Calculated properties

According to r2SCAN meta-GGA, IrSi2 (Fm-3m) has a volume of 15.3 A^3/atom.

At the vdW-DF-cx level, Ag2S (Cmcm) shows a theoretical direct gap E_g,dir of 1.164 eV. Experiment gives Ag2S (monoclinic phase I (distorted anti-PbCl2 type), P21/c) a band gap of 0.9 eV (synchrotron IR transmission).

At the DFT (PBE) level, Ag replacing Ca (6-fold site) in Ca2AsCl (P3m1) (under +1.5% of biaxial strain in the (0001) plane (on the ordered crystal's own axes), 1 in 18) (remark: doubtful) shows a total spin magnetic moment of the cell of 0.988 Bohr magnetons.

According to PET-OMat-S+D3(BJ) (machine-learned potential), a sheet of BiSbSeTe2 (R3m) (1 layer) has a formation enthalpy of -0.17 eV/atom.

According to DFT (PBEsol), Se substituting for I in Cs2PtIBr3 (Amm2) (1 in 4) has a total spin magnetic moment of the cell of 1 Bohr magnetons and a largest local magnetic moment (spin contribution) of 0.288 Bohr magnetons.

According to r2SCAN meta-GGA, HfZrGe2O8 (I-4) has an electron effective mass m* of 0.81 m₀.

At the PET-OMAD-S (machine-learned potential) level, Mg4Zn2S3Te3 (Cm) shows a volume of 26.1 A^3/atom.

At the DFT (PBEsol) level, a neutral vacancy on the C sublattice (site 1 of 3) in Ti8C5 (R-3m) (26-atom cell) shows a N(E) within ~0.4 eV of E_F of 0.617 states/eV per atom.

According to DFT (PBEsol), neutral Se on the S site (site 3 of 5) in a sheet of TiSn3S7Se (36-atom cell) has an E_vac − E_CBM of 5.95 eV.

At the DFT-LDA level, a sheet of GeCr2SiSe6 shows a theoretical largest energy gap near the Fermi level of 0.892 eV and a theoretical HOMO-LUMO energy gap ΔE_HL of 0.892 eV.

At the DFT (PBEsol) level, a freestanding sheet of PdTa2TeS2Se3 (remark: doubtful: it includes the strain energy of another functional's geometry) shows a ΔE_mix vs. isostructural 2D PdTa2S3Se3 and 2D PdTa2Te3Se3 of -3.463 meV/atom.

At the HSE06@PBE level, BiSbSe2Te (R3m) shows a theoretical band gap of 0.70 eV. In experiments on BiSbSe2Te (phase not stated), the band gap is 0.3 eV (single crystal, approximate, bulk gap of topological insulator).

At the DFT-LDA level, Hg replacing In in In2Al2As3P (Fmm2) (10% Hg) (remark: doubtful) shows a total spin magnetic moment of the cell of 0.451 Bohr magnetons and a largest local magnetic moment (spin contribution) of 0.098 Bohr magnetons.

At the DFT (PBEsol) level, a (110) film of InN (about 8 Å thick) shows a N(E) within ~0.2 eV of E_F of 0.234 states/eV per atom.

At the DFT (PBEsol) level, orthorhombic perovskite SrRuO3 (100) (8.2 Å film) shows an electron work function of 4.52 eV. Measurements on SrRuO3 (perovskite, Pnma) find a work function of 5.2 eV.

At the HSE06 hybrid DFT level, a freestanding sheet of Pb6SnGeI16 shows an ionization potential of 6.39 eV.

According to r2SCAN meta-GGA, a neutral As vacancy (next to 3 Al and 1 In) in InGaAlAs3 (P3m1) (24-atom cell) (remark: doubtful: the moment doesn't fit the electron count, so bands are partly filled on this k-mesh) has a total spin magnetic moment of the cell of 0.776 Bohr magnetons and a largest local magnetic moment (spin contribution) of 0.049 Bohr magnetons.

At the DFT (PBE) level, Ni3Bi4 (001) (C2/m) (16.6 Å film) shows a specific surface energy of 0.41 J/m^2.

At the DFT-LDA level, a freestanding sheet of WMo3O12 (Cm) (1 layer) (remark: doubtful) shows an E_vac − E_CBM of 7.74 eV.

At the DFT (PBE) level, LaNiSi2 (001) (Cmcm) (8.2 Å film) shows an electron work function of 3.80 eV.

According to DFT (PBEsol), the (111) surface of Fe3Ge (Pm-3m) (8.3 Å film) has a total magnetic moment per atom of 1.67 μ_B/atom.

At the r2SCAN+rVV10 level, ScGaO3 (R3c) shows a volume of 10.6 A^3/atom.

At the DFT (PBE) level, beta-ZrSi (010) (Cmcm) (19.9 Å film) shows a specific surface energy of 2.00 J/m^2.

At the r2SCAN+rVV10 level, a freestanding sheet of Hf2ZrTiS8 (P2/m) (1 layer) (remark: doubtful: it includes the strain energy of another functional's geometry) shows a formation enthalpy of -1.72 eV/atom.